First-principles data

HgZn3OTe3 (R3m) / HSE06 / calculated band gap 0.00 eV
Mg2Zn2S3Se (Cmm2) / HSE06 / calculated band gap 3.41 eV
Cs2TlGaCl6 (Fm-3m) / evGW0@r²SCAN / calculated band gap 4.86 eV
Cd2ZnHgTe4 (Pm) / sX-LDA / calculated band gap 0.91 eV
Nb2Co2GaBi (I-42d) / LDA / calculated band gap 0.90 eV
Ag2Na3H5 (C2/m), on the lattice of K2Na3H5 / GW (G0W0 from r²SCAN) / calculated band gap 2.57 eV
TaFePtPd (I-4m2) / rVV10+SOC / calculated band gap 0.00 eV
Pb5CdS6 (C2/m) / HSE06 / calculated band gap 1.34 eV
Sc4Pd4AgAu3 (Imm2) / PBEsol / calculated band gap 0.00 eV
Mo4CuAl3 (P3m1), on the lattice of Ti4CuAl3 / r²SCAN+SOC / calculated band gap 0.00 eV
Si2Ge3C (Imm2), +1% biaxial strain in the (001) plane / PBEsol / calculated band gap 0.00 eV
tetragonal zircon BiVO4, +1.6% uniaxial strain along [100] / PBEsol / calculated band gap 2.60 eV
YInAl2N4 (I-4), +3% biaxial strain in the (001) plane / HSE06 / calculated band gap 2.86 eV
LaPdZnGa2 (I-4m2) / HSE12+SOC / calculated band gap 0.00 eV
Ti2AgAu5 (Cmmm) / HSE06 / calculated band gap 0.00 eV
SrAuNiZn (R3m) / HSE06 / calculated band gap 0.00 eV
In4Al2As3P3 (P3m1) / HISS+SOC / calculated band gap 1.63 eV
TiOsGa2 (F-43m) / HSE06 / calculated band gap 0.00 eV
LiF (I4/mmm) / HSE06 / calculated band gap 9.31 eV; vs measured: LiF (Fm-3m): band gap 13.6 eV (direct, at zone centre)
VH (Cccm), on the lattice of TaH / SCAN / calculated band gap 0.00 eV
MgPb2S2Se (I4/mmm) / r²SCAN50 / calculated band gap 3.58 eV
WNbS2Te2 (Cm) / LDA / calculated band gap 0.00 eV
RuAl2 (Fddd) / TPSSh / calculated band gap 0.56 eV; vs measured: band gap 0.3 eV (polycrystal, 95% dense, Arrhenius fit of resistivity above 500 K)
NbPt (P4/nmm), on the lattice of WPt / HSEsol / calculated band gap 0.00 eV; vs measured: unstrained NbPt (phase not stated): band gap 0 eV (a metal, no gap)